DFT results

Within r2SCAN meta-GGA, Ti2W intermetallic (space group I4/mmm) (remark: without LO-TO splitting) is found to have a highest optical phonon frequency at Γ of 280 cm⁻¹.

Within rev-vdW-DF2, PdTe2 (space group P-3m1) is found to have an average DOS within approximately ±0.2 eV of the Fermi level of 0.505 states/eV per atom and a mean magnitude of the group velocity on the Fermi surface of 6.482 10⁵ m/s.

Within DFT (PBEsol), Fe3Ga2Al intermetallic (space group P4/mmm) is found to have a crystal density of 7.980 g/cc, an average distance from each atom to its closest neighbor of 2.459 Å, a lattice constant a of 2.855 Å, a c-axis length of 8.524 Å and a Fe-site bond length averaged over the 8 nearest neighbours of 2.469 Å.

Within r2SCAN meta-GGA, FrAgCu2TeSe (space group C2/m) (SL with (m, n) = (2, 2)) is found to have a crystal density of 5.303 g/cc, an average distance from each atom to its closest neighbor of 2.638 Å, a lattice constant a of 9.996 Å, a unit-cell parameter b of 5.338 Å, a c-axis length of 15.60 Å and an angle β between the conventional lattice vectors a and c of 91.00 °.

KAg2SbCl6 (space group R-3) was studied in DFT (PBEsol) (remark: doubtful), where its hole effective mass (harmonic mean over directions) equals 4.393 m0.

Within DFT (PBEsol), Mn3Ni2 (space group P4/mmm) (remark: doubtful) is found to have a wavenumber of the lowest-lying optical phonon at the Brillouin zone centre (negative if imaginary) of 83.46 cm⁻¹.

Within PBE0-1/3+SOC, KNaTe (space group P-62m) is found to have a volume of 34.0 Å3/atom. Experiment gives KNaTe (Pnma) a volume of 33.78 Å³/atom (diffraction).

Within r2SCAN meta-GGA, TaRhNi4 (space group F-43m) (+0.75% biaxial strain in the (001) plane) is found to have a wavenumber of the lowest-lying optical phonon at the Brillouin zone centre (negative if imaginary) of 115.3 cm⁻¹.

Mg3Ir2RhSi3 (space group P-62m) was studied in DFT (PBEsol), where its wavenumber of the lowest-lying optical phonon at the Brillouin zone centre (negative if imaginary) equals 100.3 cm⁻¹, its phonon-limited basal-plane resistivity at 300 K equals 28.97 micro-ohm cm, its phonon contribution to the c-axis resistivity at 300 K equals 52.98 micro-ohm cm, its electron-phonon interaction constant lambda equals 1.536 and its average distance an electron travels between collisions at 300 K equals 6.501 nm.

Within DFT (PBEsol), La2Y2Ge2O (space group I4/mmm) (at the lattice parameters of La2Y2Sn2O) (remark: doubtful) is found to have a phonon-limited basal-plane resistivity at 300 K of 185.6 micro-ohm cm, a phonon contribution to the c-axis resistivity at 300 K of 272.3 micro-ohm cm, an electron-phonon interaction constant lambda of 0.870 and an average distance an electron travels between collisions at 300 K of 1.303 nm.

TiMo2Si2C5 (space group R3m) (+1% biaxial strain in the (0001) plane) was studied in r2SCAN meta-GGA, where its volume equals 11.9 Å3/atom.

Within vdW-DF2, NaSr2TlCl6 (sodium strontium thallium chloride) (space group R3) is found to have an electron band mass of 1.08 m0.

PbC2Si5 (space group Cm) was studied in DFT-LDA (remark: doubtful: it includes the strain energy of another functional's geometry), where its formation energy equals 0.41 eV/atom.

Ag2GeTe3 (space group Cmc21) was studied in HSE06 hybrid DFT, where its formation energy equals -0.15 eV/atom.

Within SCAN, BaMgC4 (barium magnesium carbide) (space group Cmmm) is found to have a volume of 19.5 Å3/atom.

LaRhAs (lanthanum rhodium arsenide) (space group P63/mmc) was studied in TM, where its formation energy equals -1.13 eV/atom.

Within HSE06 hybrid DFT, MnSn2 intermetallic (space group Pnnm) (remark: not the ground state; doubtful: it relaxed to a cell whose proportions differ from the given one's by over 8%) is found to have a magnetic moment of 1.27 Bohr magnetons per atom.

Cu2HgIn2Se3S2 (space group Cm) was studied in PET-OMAD-S (machine-learned potential), where its wavenumber of the lowest-lying optical phonon at the Brillouin zone centre (negative if imaginary) equals 24.21 cm⁻¹.

Within r2SCAN+rVV10, In2BaCl2Br2 (space group C2/m) (at the lattice parameters of In2PbCl2Br2) (remark: doubtful: it relaxed to a cell whose proportions differ from the given one's by over 8%) is found to have a wavenumber of the lowest-lying optical phonon at the Brillouin zone centre (negative if imaginary) of 28.30 cm⁻¹.

Within PBEsol+DMFT, TiBiS2 (titanium bismuth sulfide) (space group P-6m2) is found to have a maximum dynamically screened moment of a d shell in the paramagnetic state of 0.398 μ_B, a maximum instantaneous local moment of a d shell of 1.554 μ_B and a quasiparticle mass renormalization of 1.374.

Within PBEsol+D3(BJ), chalcopyrite Ga0.5Al0.5As (remark: doubtful: it includes the strain energy of another functional's geometry) is found to have a ΔE relative to R3m of -1.34 meV/atom.

TaV2MoS6 (space group R3) (at 5 GPa) was studied in r2SCAN meta-GGA, where its volume equals 16.0 Å3/atom.

Within B1WC, Ba3Zr2PbO9 (barium zirconium lead oxide) (space group P-3m1) is found to have a calculated energy band gap of 4.44 eV.

ordered Ba0.5Sr0.5O2 (space group Cmmm) (+1% isotropic strain within the (100) plane) was studied in BEEF-vdW, where its volume equals 16.4 Å3/atom.

HgSnCl6 (mercury tin chloride) (space group R-3) was studied in HSE06 hybrid DFT, where its volume equals 26.1 Å3/atom.

Au2ZnSnS3Te (space group Cm) (at the lattice parameters of Au2CdSnS3Te) was studied in WC, where its average DOS within approximately ±0.2 eV of the Fermi level equals 0.261 states/eV per atom.

VMo2 (space group I4/mmm) was studied in HISS, where its volume equals 14.4 Å3/atom.

Within HSE12, BaSrGe2O6 (space group Fm-3m) is found to have a calculated energy band gap of 2.17 eV.

Within DFT-LDA, V2Ni2PtPd intermetallic (space group Pmm2) (ε_biax = -1.5% in the (100) plane, all other strains zero) is found to have an average DOS within approximately ±0.2 eV of the Fermi level of 0.834 states/eV per atom.

Within r2SCAN meta-GGA, BaSn2Te3 (barium tin telluride) (space group P-3m1) is found to have an electron band mass of 0.20 m0.

Within HISS, InGa2Al3As4Sb2 (space group Cm) (-3% uniaxial strain along [100]) is found to have a volume of 25.0 Å3/atom.

Within DFT (PBEsol), In3GaAl2N6 (indium gallium aluminum nitride) (space group P3m1) is found to have a hole effective mass (harmonic mean over directions) of 0.367 m0, a G_VRH of 72.67 GPa, a Hill-averaged Young's modulus of 189.3 GPa, a single-crystal elastic constant C11 of 257.7 GPa and a single-crystal elastic constant C12 of 108.6 GPa.